| Formula | Space group | Case | Method | Remark | Result | lab value |
|---|---|---|---|---|---|---|
| In3AlGa2P3As3 | #157 | -0.5% biaxial strain parallel to (0001) | DFT (PBE) | - | mean atomic volume 25 Å3/atom | - |
| Na5CoSO2 | #123 | - | DFT (PBE) | - | cell parameter a 4.630 Å; c-axis length 8.030 Å; calculated density 2.296 g/cm³; nearest-neighbor distance averaged over all atoms 2.210 Å; minimum distance from Na to its nearest neighbors 2.266 Å; longest Na–neighbour distance in the first coordination sphere 2.329 Å | a = 4.598, c = 8.056 Å (diffraction) |
| NaBrF2 | R-3m | - | PET-MAD-S 1.6 (machine-learned potential) | - | E_form -1.7 eV atom⁻¹ | - |
| SnAl7 | #123 | - | optB86b-vdW | - | E_form 0.1 eV atom⁻¹ | - |
| Ru3Te5Se | #8 | - | r2SCAN meta-GGA | doubtful: so small a gap may close between the k-points | computed band-gap energy 0.0 eV | - |
| KCuH3 | #140 | +3% biaxial strain parallel to (001) | PET-OMAD-S (machine-learned potential) | - | mean atomic volume 12 Å3/atom | - |
| ordered Ba0.5Sr0.5InAs | #6 | - | MACE-MPA-0 (machine-learned potential) | - | mean atomic volume 31 Å3/atom | - |
| ordered MgS0.4Se0.2Te0.4 | #119 | - | DFT (PBE) | - | mean atomic volume 28 Å3/atom | - |